{"formula": "WMo2O8", "sg": "P-3m1", "xc": "LDA", "formation enthalpy [eV/atom]": -2.2}
{"formula": "KNbO3", "sg": "R-3", "experimental value": "KNbO3 (orthorhombic perovskite, Amm2): formation enthalpy -1336 kJ/mol (powder, 298 K, oxide melt solution calorimetry with thermochemical cycle)", "xc": "MS0", "remark": "doubtful: it includes the strain energy of another functional's geometry", "formation enthalpy [eV/atom]": -2.7}
{"formula": "AgFSrTe", "sg": "P4/nmm", "xc": "PBEsol", "formation enthalpy [eV/atom]": -2.0}
{"formula": "GaMoO4", "sg": "I4_1md", "xc": "PBEsol", "formation enthalpy [eV/atom]": -1.9}
{"formula": "OS3Sc2Sr", "sg": "Cmc2_1", "xc": "rMS-RPBEl", "remark": "doubtful: it includes the strain energy of another functional's geometry", "formation enthalpy [eV/atom]": -2.2}
{"formula": "ordered LiBr0.5I0.5", "sg": "I-42d", "xc": "r²SCAN", "formation enthalpy [eV/atom]": -1.7}
{"formula": "BaCuGa3", "sg": "I4mm", "xc": "PET-OMat-S (machine-learned potential)", "formation enthalpy [eV/atom]": -0.3}
{"formula": "BaO6PtTe", "sg": "P312", "xc": "LDA", "remark": "doubtful: it includes the strain energy of another functional's geometry", "formation enthalpy [eV/atom]": -1.8}
{"formula": "Nb2S8SnTi", "sg": "Cm", "case": "2D sheet, 1L nanosheet", "xc": "HSE06+D3(BJ)", "remark": "doubtful: it includes the strain energy of another functional's geometry", "formation enthalpy [eV/atom]": -1.0}
{"formula": "LiPSr", "sg": "Pnma", "xc": "PBEsol", "formation enthalpy [eV/atom]": -1.0}
{"formula": "Ge2Li4O3S3", "sg": "P1", "xc": "HSE06", "formation enthalpy [eV/atom]": -1.3}
{"formula": "As2Ge2KNa", "sg": "P3m1", "xc": "PET-OMAD-S (machine-learned potential)", "formation enthalpy [eV/atom]": -0.3}
{"formula": "ordered Zr0.25Ti0.75N", "sg": "I4/mmm", "xc": "LDA", "remark": "doubtful: it includes the strain energy of another functional's geometry", "formation enthalpy [eV/atom]": -2.2}
{"formula": "Hf6Sn2Zn", "sg": "P-62m", "xc": "optB86b-vdW", "remark": "doubtful: it includes the strain energy of another functional's geometry", "formation enthalpy [eV/atom]": -0.3}
{"formula": "Mo2NbTaW4", "sg": "P-4m2", "xc": "SevenNet-l3i5 (machine-learned potential)", "formation enthalpy [eV/atom]": -0.1}
{"formula": "Fe3Co3Ni", "sg": "I4mm", "xc": "r²SCAN", "formation enthalpy [eV/atom]": 0.0}
{"formula": "Ga2PdSc3", "sg": "P4/mmm", "xc": "PBEsol", "formation enthalpy [eV/atom]": -0.7}
{"formula": "CdHg3STe3", "sg": "Amm2", "xc": "HSE06", "formation enthalpy [eV/atom]": -0.3}
{"formula": "AgGe2Sr2", "sg": "C2/m", "xc": "HSE06", "remark": "doubtful: it includes the strain energy of another functional's geometry", "formation enthalpy [eV/atom]": -0.5}
{"formula": "AlPt2SiZn4", "sg": "P-6m2", "xc": "PET-OMAD-S (machine-learned potential)", "formation enthalpy [eV/atom]": -0.5}
{"formula": "CdO14Pb3Ta4", "sg": "R-3m", "xc": "MACE-MPA-0+D3(BJ) (machine-learned potential)", "formation enthalpy [eV/atom]": -2.5}
{"formula": "F6Li2Si", "sg": "P321", "experimental value": "formation enthalpy -2880 kJ/mol (298.15 K)", "xc": "HSE06", "formation enthalpy [eV/atom]": -3.3}
{"formula": "AlNaP2Se6", "sg": "C2", "case": "2D sheet, 1L nanosheet", "xc": "r2SCAN+rVV10", "formation enthalpy [eV/atom]": -0.5}
{"formula": "ordered MgSe0.5Te0.5", "sg": "I-42d", "xc": "r²SCAN", "formation enthalpy [eV/atom]": -1.3}